Sr4CrRe2O12 (space group R-3m) by r2SCAN+U → cell volume per atom 12.3 Å³ per atom
Y4ScRu5 (space group P4/mmm) by r2SCAN → cell volume per atom 18.9 Å³ per atom
HfNbRh6 (space group P-6m2) by r2SCAN → cell volume per atom 14.8 Å³ per atom
SrFe2(PO4)2·2H2O (space group C2/m) by r2SCAN+U → cell volume per atom 10.0 Å³ per atom
NpIr2Si2 (space group P4/nmm) by r2SCAN → cell volume per atom 16.9 Å³ per atom
Rb4Y3SbS8 (space group R-3m) by r2SCAN+rVV10 → cell volume per atom 27.0 Å³ per atom
Cd2(SO4)(OH)2 (space group P2_1/c) by r2SCAN → cell volume per atom 11.9 Å³ per atom
Cs2AgI3 (space group Pnma) by r2SCAN+rVV10 → cell volume per atom 45.2 Å³ per atom [measured: volume = 45.63 Å³/atom (diffraction)]